First-principles data

## chalcopyrite CuInS2 (space group I-42d), +1.5% biaxial strain in the (001) plane
PET-MAD-S 1.6 (machine-learned potential) results
mean lattice thermal conductivity at 300 K: 6.366 W/(m K)
lattice thermal conductivity across the c axis at 300 K: 6.320 W/(m K)
lattice thermal conductivity along the c axis at 300 K: 6.457 W/(m K)
mean lattice thermal conductivity at 300 K with a single isotope of each element: 6.382 W/(m K)
lab value: unstrained CuInS2 (chalcopyrite, I-42d): thermal conductivity = 0.037 W/(cm K)

## tetragonal CuPN$_2$ (space group No. 122)
PET-OMAD-S (machine-learned potential) results
mean lattice thermal conductivity at 300 K: 9.560 W/(m K)
lattice thermal conductivity across the c axis at 300 K: 8.414 W/(m K)
lattice thermal conductivity along the c axis at 300 K: 11.85 W/(m K)
mean lattice thermal conductivity at 300 K with a single isotope of each element: 9.598 W/(m K)

## magnesite (magnesium carbonate) (space group No. 167), -4.5% uniaxial strain along [1-100]
PET-OMat-S+D3(BJ) (machine-learned potential) results
mean lattice thermal conductivity at 300 K: 16.72 W/(m K)
mean lattice thermal conductivity at 300 K with a single isotope of each element: 17.03 W/(m K)
lab value: unstrained MgCO3 (magnesite, R-3c): thermal conductivity = 5.82 W/(m K) (298 K, natural)

## tetragonal Mg$_2$SeS (space group No. 115), 4 + 4 superlattice
DFT (r2SCAN) results
mean lattice thermal conductivity at 300 K: 14.39 W/(m K)
lattice thermal conductivity across the c axis at 300 K: 17.02 W/(m K)
lattice thermal conductivity along the c axis at 300 K: 9.122 W/(m K)
mean lattice thermal conductivity at 300 K with a single isotope of each element: 15.32 W/(m K)

## hexagonal MgZnO$_2$ (space group No. 187), +0.8% uniaxial strain along [1-100]
DFT (r2SCAN) results
mean lattice thermal conductivity at 300 K: 26.47 W/(m K)
lattice thermal conductivity across the c axis at 300 K: 23.27 W/(m K)
lattice thermal conductivity along the c axis at 300 K: 32.88 W/(m K)
mean lattice thermal conductivity at 300 K with a single isotope of each element: 27.52 W/(m K)

## ringwoodite (dimagnesium silicate)
PET-MAD-S 1.6 (machine-learned potential) results
mean lattice thermal conductivity at 300 K: 30.27 W/(m K)
mean lattice thermal conductivity at 300 K with a single isotope of each element: 31.19 W/(m K)
lab value: Mg2SiO4 (forsterite, Pnma): thermal conductivity = 3.3 W/(m K) (ceramic)

## BaZnOSe (space group Cmcm)
DFT (r2SCAN) results
mean lattice thermal conductivity at 300 K: 2.233 W/(m K)
mean lattice thermal conductivity at 300 K with a single isotope of each element: 2.252 W/(m K)

## trigonal Al$_2$AsSb (space group No. 156), -2.4% biaxial strain in the (10-10) plane
PET-MAD-S 1.6 (machine-learned potential) results
mean lattice thermal conductivity at 300 K: 35.69 W/(m K)
lattice thermal conductivity across the c axis at 300 K: 38.37 W/(m K)
lattice thermal conductivity along the c axis at 300 K: 30.35 W/(m K)
mean lattice thermal conductivity at 300 K with a single isotope of each element: 36.33 W/(m K)

## BeZnSe2 (space group P-4m2)
DFT (r2SCAN) results
mean lattice thermal conductivity at 300 K: 22.22 W/(m K)
lattice thermal conductivity across the c axis at 300 K: 24.18 W/(m K)
lattice thermal conductivity along the c axis at 300 K: 18.31 W/(m K)
mean lattice thermal conductivity at 300 K with a single isotope of each element: 24.62 W/(m K)

## tetragonal TiGeO$_4$ (space group No. 119)
PET-OMAD-S (machine-learned potential) results
mean lattice thermal conductivity at 300 K: 17.34 W/(m K)
lattice thermal conductivity across the c axis at 300 K: 19.48 W/(m K)
lattice thermal conductivity along the c axis at 300 K: 13.06 W/(m K)
mean lattice thermal conductivity at 300 K with a single isotope of each element: 17.60 W/(m K)

## rhombohedral NaSrTeI (space group No. 160)
DFT (r2SCAN) results
mean lattice thermal conductivity at 300 K: 0.995 W/(m K)
lattice thermal conductivity across the c axis at 300 K: 1.204 W/(m K)
lattice thermal conductivity along the c axis at 300 K: 0.578 W/(m K)
mean lattice thermal conductivity at 300 K with a single isotope of each element: 0.997 W/(m K)

## anatase titanium(IV) oxide
PET-MAD-S 1.6 (machine-learned potential) results
mean lattice thermal conductivity at 300 K: 7.952 W/(m K)
lattice thermal conductivity across the c axis at 300 K: 9.634 W/(m K)
lattice thermal conductivity along the c axis at 300 K: 4.587 W/(m K)
mean lattice thermal conductivity at 300 K with a single isotope of each element: 7.971 W/(m K)
lab value: TiO2 (I41/amd): thermal conductivity = 13.9 W/(m K) (film, 345 nm, in the basal plane, 295 K, beam-offset time-domain thermoreflectance), thermal conductivity = 4.3 W/(m K) (film, 345 nm, along c, 295 K, time-domain thermoreflectance); TiO2 (anatase, I41/amd): thermal conductivity = 5.7 W/(m K) (300 nm polycrystalline sputtered film, through-thickness, electrical conductivity below 3 S/m, pulsed light heating thermoreflectance)

## rock-salt MgSe (space group Fm-3m), at 3 GPa
DFT (r2SCAN) results
mean lattice thermal conductivity at 300 K: 16.68 W/(m K)
mean lattice thermal conductivity at 300 K with a single isotope of each element: 17.36 W/(m K)

## trigonal Mg$_2$ZnP$_2$ (space group No. 156)
DFT (r2SCAN) results
remark: doubtful: two programs disagree under PBEsol
mean lattice thermal conductivity at 300 K: 2.042 W/(m K)
lattice thermal conductivity along the c axis at 300 K: 1.370 W/(m K)

## trigonal InAlSb$_2$ (space group No. 156), -1.5% biaxial strain in the (0001) plane
PET-OMat-S (machine-learned potential) results
mean lattice thermal conductivity at 300 K: 10.80 W/(m K)
lattice thermal conductivity across the c axis at 300 K: 11.46 W/(m K)
lattice thermal conductivity along the c axis at 300 K: 9.486 W/(m K)
mean lattice thermal conductivity at 300 K with a single isotope of each element: 10.88 W/(m K)

## Mg2ZnN2 (space group I4/mmm), -2% uniaxial strain along [100]
PET-OMAD-S (machine-learned potential) results
mean lattice thermal conductivity at 300 K: 14.82 W/(m K)
lattice thermal conductivity across the c axis at 300 K: 14.95 W/(m K)
lattice thermal conductivity along the c axis at 300 K: 14.57 W/(m K)
mean lattice thermal conductivity at 300 K with a single isotope of each element: 15.75 W/(m K)

## CdHg2S3 (space group P3m1)
DFT (r2SCAN) results
remark: doubtful
mean lattice thermal conductivity at 300 K: 1.126 W/(m K)
lattice thermal conductivity across the c axis at 300 K: 1.234 W/(m K)
mean lattice thermal conductivity at 300 K with a single isotope of each element: 1.133 W/(m K)

## cubic Ga$_3$AlN$_4$ (space group No. 215), +2.4% biaxial strain in the (001) plane
PET-OMat-S (machine-learned potential) results
mean lattice thermal conductivity at 300 K: 87.28 W/(m K)
lattice thermal conductivity across the c axis at 300 K: 88.44 W/(m K)
lattice thermal conductivity along the c axis at 300 K: 84.97 W/(m K)
mean lattice thermal conductivity at 300 K with a single isotope of each element: 93.39 W/(m K)

## 4H-stannic sulfide, at 2 GPa
PET-OMAD-S+D3(BJ) (machine-learned potential) results
mean lattice thermal conductivity at 300 K: 11.35 W/(m K)
lattice thermal conductivity across the c axis at 300 K: 15.02 W/(m K)
lattice thermal conductivity along the c axis at 300 K: 3.995 W/(m K)
mean lattice thermal conductivity at 300 K with a single isotope of each element: 11.76 W/(m K)
lab value: SnS2 (P-3m1): thermal conductivity = 3.45 W/(m K) (nanostructure, 16 nm, in the basal plane, 295 K, microfabricated thermoelectric measurement platform)

## Bi2O2Se (space group I4/mmm), -3% biaxial strain in the (110) plane
PET-MAD-S 1.6 (machine-learned potential) results
mean lattice thermal conductivity at 300 K: 3.605 W/(m K)
lattice thermal conductivity across the c axis at 300 K: 4.297 W/(m K)
lattice thermal conductivity along the c axis at 300 K: 2.222 W/(m K)
mean lattice thermal conductivity at 300 K with a single isotope of each element: 3.644 W/(m K)
lab value: unstrained Bi2O2Se (I4/mmm): thermal conductivity = 1 W/(m K) (polycrystal, 295 K, measured total); unstrained Bi2O2Se (I4/mmm): thermal conductivity = 1.74 W/(m K) (single crystal, in the basal plane, 300 K, frequency-domain thermoreflectance), thermal conductivity = 0.92 W/(m K) (single crystal, along c, 300 K, frequency-domain thermoreflectance)

## AlBN2 (space group R3m), -0.75% uniaxial strain along [0001]
PET-OMat-S (machine-learned potential) results
mean lattice thermal conductivity at 300 K: 31.83 W/(m K)
lattice thermal conductivity across the c axis at 300 K: 32.48 W/(m K)
mean lattice thermal conductivity at 300 K with a single isotope of each element: 32.27 W/(m K)

## cubic BeHg$_3$Te$_4$ (space group No. 215)
DFT (r2SCAN) results
remark: doubtful
mean lattice thermal conductivity at 300 K: 1.176 W/(m K)
mean lattice thermal conductivity at 300 K with a single isotope of each element: 1.179 W/(m K)

## trigonal Zn$_6$Se$_5$O (space group No. 157)
PET-MAD-S 1.6+D3(BJ) (machine-learned potential) results
mean lattice thermal conductivity at 300 K: 9.596 W/(m K)
lattice thermal conductivity across the c axis at 300 K: 9.561 W/(m K)
lattice thermal conductivity along the c axis at 300 K: 9.667 W/(m K)
mean lattice thermal conductivity at 300 K with a single isotope of each element: 9.974 W/(m K)

## tetragonal platinous sulfide (space group No. 131), at 3 GPa
PET-OMat-S (machine-learned potential) results
mean lattice thermal conductivity at 300 K: 59.76 W/(m K)
lattice thermal conductivity across the c axis at 300 K: 59.40 W/(m K)
lattice thermal conductivity along the c axis at 300 K: 60.49 W/(m K)
mean lattice thermal conductivity at 300 K with a single isotope of each element: 62.43 W/(m K)